Benchmark for Ba5Tm8Zn4O21 (I4/m)

Volume
- lab: 13.89 Å³/atom (diffraction)
- lab: 13.96 Å³/atom (diffraction)
- calculated, DFT (r2SCAN): 13.7 Å³/atom